First-principles data

r2SCAN predicts that ZrRe2 in P63/mmc (remark: metallic, and in good metals electrons carry most of the heat) has a κ_e (Wiedemann–Franz, 300 K) of 11 W m-1 K-1, a B/G ratio of 3.77, a longitudinal sound velocity of 4.94 km/s, a transverse acoustic velocity of 2.19 km/s, an average speed of sound of 2.47 km/s, a Debye temperature (Θ_D) of 284 K and a κ_L,min of 0.77 W m-1 K-1. Experiment gives ZrRe2 (P63/mmc) a Debye temperature of 297 K (hexagonal MgZn2-type C14 Laves phase, ceramic, calorimetric, low-temperature specific heat).
r2SCAN gives NbTi3N4 in #221 (remark: metallic, and in good metals electrons carry most of the heat) a κ_e (Wiedemann–Franz, 300 K) of 28 W m-1 K-1, a B/G ratio of 1.60, a longitudinal sound velocity of 9.51 km/s, a transverse acoustic velocity of 5.55 km/s, an average speed of sound of 6.16 km/s, a Debye temperature (Θ_D) of 855 K and a κ_L,min of 2.5 W m-1 K-1.
r2SCAN predicts that Zr2Hf2C3 in #12 (remark: metallic, and in good metals electrons carry most of the heat) has a κ_e (Wiedemann–Franz, 300 K) of 31 W m-1 K-1, a B/G ratio of 1.34, a longitudinal sound velocity of 6.27 km/s, a transverse acoustic velocity of 3.84 km/s, an average speed of sound of 4.24 km/s, a Debye temperature (Θ_D) of 515 K and a κ_L,min of 1.3 W m-1 K-1.
r2SCAN+rVV10 predicts that rock-salt CdTe in Fm-3m (remark: metallic, and in good metals electrons carry most of the heat) has an electronic thermal conductivity at 300 K from the Wiedemann–Franz law (PBEsol+SOC) of 7.7 W m-1 K-1, a B/G ratio of 2.46, a longitudinal sound velocity of 3.50 km/s, a transverse acoustic velocity of 1.79 km/s, an average speed of sound of 2.01 km/s, a Debye temperature (Θ_D) of 198 K and a κ_L,min of 0.43 W m-1 K-1. As measured, CdTe (F-43m) has a Debye temperature of 162 K. As measured, CdTe (zincblende, F-43m) has a longitudinal speed of sound of 3.4 km/s (300 K) and a transverse speed of sound of 1.7 km/s (300 K).
r2SCAN predicts that Sc3SiSe2 in C2/c (remark: metallic, and in good metals electrons carry most of the heat) has a κ_e (Wiedemann–Franz, 300 K) of 36 W m-1 K-1, a B/G ratio of 1.47, a longitudinal sound velocity of 6.08 km/s, a transverse acoustic velocity of 3.63 km/s, an average speed of sound of 4.02 km/s, a Debye temperature (Θ_D) of 437 K and a κ_L,min of 0.99 W m-1 K-1.
r2SCAN predicts that Zn4PtNi3 in #47 (remark: metallic, and in good metals electrons carry most of the heat) has a κ_e (Wiedemann–Franz, 300 K) of 160 W m-1 K-1, a B/G ratio of 2.54, a longitudinal sound velocity of 5.01 km/s, a transverse acoustic velocity of 2.54 km/s, an average speed of sound of 2.85 km/s, a Debye temperature (Θ_D) of 368 K and a κ_L,min of 1.1 W m-1 K-1.
r2SCAN predicts that Zr2ScN2 in #71 (remark: metallic, and in good metals electrons carry most of the heat) has a κ_e (Wiedemann–Franz, 300 K) of 18 W m-1 K-1, a B/G ratio of 1.65, a longitudinal sound velocity of 7.10 km/s, a transverse acoustic velocity of 4.11 km/s, an average speed of sound of 4.56 km/s, a Debye temperature (Θ_D) of 557 K and a κ_L,min of 1.4 W m-1 K-1.
r2SCAN gives AgPdZr in #107 (remark: metallic, and in good metals electrons carry most of the heat) a carrier thermal conductivity LσT at 300 K calculated with PBEsol of 41 W m-1 K-1, a B/G ratio of 2.76, a longitudinal sound velocity of 4.74 km/s, a transverse acoustic velocity of 2.35 km/s, an average speed of sound of 2.63 km/s, a Debye temperature (Θ_D) of 299 K and a κ_L,min of 0.77 W m-1 K-1.
r2SCAN predicts that MoSc2B6 in #191 (remark: metallic, and in good metals electrons carry most of the heat) has a κ_e (Wiedemann–Franz, 300 K) of 52 W m-1 K-1, a B/G ratio of 1.01, a longitudinal sound velocity of 10.5 km/s, a transverse acoustic velocity of 6.83 km/s, an average speed of sound of 7.48 km/s, a Debye temperature (Θ_D) of 1058 K and a κ_L,min of 3.0 W m-1 K-1.
r2SCAN predicts that Ti2Zr2C3 in #12 (remark: metallic, and in good metals electrons carry most of the heat) has a κ_e (Wiedemann–Franz, 300 K) of 31 W m-1 K-1, a B/G ratio of 1.32, a longitudinal sound velocity of 8.18 km/s, a transverse acoustic velocity of 5.02 km/s, an average speed of sound of 5.54 km/s, a Debye temperature (Θ_D) of 694 K and a κ_L,min of 1.8 W m-1 K-1.
r2SCAN predicts that MnScSi in #189 (remark: metallic, and in good metals electrons carry most of the heat) has a carrier thermal conductivity LσT at 300 K calculated with PBEsol of 5.2 W m-1 K-1, a B/G ratio of 1.31, a longitudinal sound velocity of 6.76 km/s, a transverse acoustic velocity of 4.16 km/s, an average speed of sound of 4.59 km/s, a Debye temperature (Θ_D) of 537 K and a κ_L,min of 1.3 W m-1 K-1.
r2SCAN+rVV10 gives PdTeSe in P3m1 (remark: metallic, and in good metals electrons carry most of the heat) an electronic part of the thermal conductivity (WF law, r2SCAN, 300 K) of 28 W m-1 K-1, a B/G ratio of 2.73, a longitudinal sound velocity of 3.57 km/s, a transverse acoustic velocity of 1.77 km/s, an average speed of sound of 1.99 km/s, a Debye temperature (Θ_D) of 211 K and a κ_L,min of 0.50 W m-1 K-1. In the lab, PdTeSe (alloy, CdI2-type 1T, Se/Te disordered, P-3m1) shows a Debye temperature of 213 K (calorimetric, specific heat).
r2SCAN predicts that BaSr2Zn in P4mm (remark: metallic, and in good metals electrons carry most of the heat) has a κ_e (Wiedemann–Franz, 300 K) of 16 W m-1 K-1, a B/G ratio of 1.52, a longitudinal sound velocity of 2.89 km/s, a transverse acoustic velocity of 1.71 km/s, an average speed of sound of 1.90 km/s, a Debye temperature (Θ_D) of 159 K and a κ_L,min of 0.28 W m-1 K-1.
r2SCAN predicts that Ga2Sc2Te in #166 (remark: metallic, and in good metals electrons carry most of the heat) has a κ_e (Wiedemann–Franz, 300 K) of 31 W m-1 K-1, a B/G ratio of 1.47, a longitudinal sound velocity of 5.10 km/s, a transverse acoustic velocity of 3.04 km/s, an average speed of sound of 3.37 km/s, a Debye temperature (Θ_D) of 361 K and a κ_L,min of 0.81 W m-1 K-1.
r2SCAN predicts that GaCuMg4 in #97 (remark: metallic, and in good metals electrons carry most of the heat) has a κ_e (Wiedemann–Franz, 300 K) of 78 W m-1 K-1, a B/G ratio of 2.77, a longitudinal sound velocity of 4.99 km/s, a transverse acoustic velocity of 2.46 km/s, an average speed of sound of 2.77 km/s, a Debye temperature (Θ_D) of 309 K and a κ_L,min of 0.78 W m-1 K-1.
r2SCAN gives LaIrIn5 in P4/mmm (remark: metallic, and in good metals electrons carry most of the heat) a κ_e (Wiedemann–Franz, 300 K) of 49 W m-1 K-1, a B/G ratio of 1.80, a longitudinal sound velocity of 3.90 km/s, a transverse acoustic velocity of 2.20 km/s, an average speed of sound of 2.45 km/s, a Debye temperature (Θ_D) of 252 K and a κ_L,min of 0.55 W m-1 K-1.
r2SCAN gives InAgPdHf in #216 (remark: metallic, and in good metals electrons carry most of the heat) a κ_e (Wiedemann–Franz, 300 K) of 26 W m-1 K-1, a B/G ratio of 4.62, a longitudinal sound velocity of 3.96 km/s, a transverse acoustic velocity of 1.62 km/s, an average speed of sound of 1.83 km/s, a Debye temperature (Θ_D) of 208 K and a κ_L,min of 0.58 W m-1 K-1.
r2SCAN gives LaMgNi2As2 in P-3m1 (remark: metallic, and in good metals electrons carry most of the heat) a κ_e (Wiedemann–Franz, 300 K) of 16 W m-1 K-1, a B/G ratio of 2.02, a longitudinal sound velocity of 5.12 km/s, a transverse acoustic velocity of 2.80 km/s, an average speed of sound of 3.12 km/s, a Debye temperature (Θ_D) of 359 K and a κ_L,min of 0.89 W m-1 K-1.
r2SCAN predicts that In2TiHf3C2 in #156 (remark: metallic, and in good metals electrons carry most of the heat) has a κ_e (Wiedemann–Franz, 300 K) of 58 W m-1 K-1, a B/G ratio of 1.35, a longitudinal sound velocity of 5.16 km/s, a transverse acoustic velocity of 3.15 km/s, an average speed of sound of 3.48 km/s, a Debye temperature (Θ_D) of 403 K and a κ_L,min of 0.96 W m-1 K-1.
r2SCAN gives Zn2PtRh in #225 (remark: metallic, and in good metals electrons carry most of the heat) a κ_e (Wiedemann–Franz, 300 K) of 220 W m-1 K-1, a B/G ratio of 2.52, a longitudinal sound velocity of 4.84 km/s, a transverse acoustic velocity of 2.47 km/s, an average speed of sound of 2.77 km/s, a Debye temperature (Θ_D) of 345 K and a κ_L,min of 0.95 W m-1 K-1.
r2SCAN predicts that Rh in #166 (remark: metallic, and in good metals electrons carry most of the heat) has a κ_e (Wiedemann–Franz, 300 K) of 75 W m-1 K-1, a B/G ratio of 2.20, a longitudinal sound velocity of 6.04 km/s, a transverse acoustic velocity of 3.21 km/s, an average speed of sound of 3.59 km/s, a Debye temperature (Θ_D) of 446 K and a κ_L,min of 1.2 W m-1 K-1. In the lab, Rh (Fm-3m) shows a longitudinal speed of sound of 6.194 km/s (298 K), a transverse speed of sound of 3470 m/s and a Debye temperature of 480 K (low-temperature value).
r2SCAN predicts that Al6PdCa in #123 (remark: metallic, and in good metals electrons carry most of the heat) has a κ_e (Wiedemann–Franz, 300 K) of 61 W m-1 K-1, a B/G ratio of 1.93, a longitudinal sound velocity of 6.43 km/s, a transverse acoustic velocity of 3.56 km/s, an average speed of sound of 3.97 km/s, a Debye temperature (Θ_D) of 440 K and a κ_L,min of 1.0 W m-1 K-1.
r2SCAN gives delta-Al3Ni2 (remark: metallic, and in good metals electrons carry most of the heat) a κ_e (Wiedemann–Franz, 300 K) of 150 W m-1 K-1, a B/G ratio of 1.46, a longitudinal sound velocity of 7.57 km/s, a transverse acoustic velocity of 4.53 km/s, an average speed of sound of 5.02 km/s, a Debye temperature (Θ_D) of 627 K and a κ_L,min of 1.6 W m-1 K-1.
r2SCAN gives W4TaTi in #65 (remark: metallic, and in good metals electrons carry most of the heat) a κ_e (Wiedemann–Franz, 300 K) of 76 W m-1 K-1, a B/G ratio of 2.57, a longitudinal sound velocity of 4.83 km/s, a transverse acoustic velocity of 2.44 km/s, an average speed of sound of 2.74 km/s, a Debye temperature (Θ_D) of 322 K and a κ_L,min of 0.84 W m-1 K-1.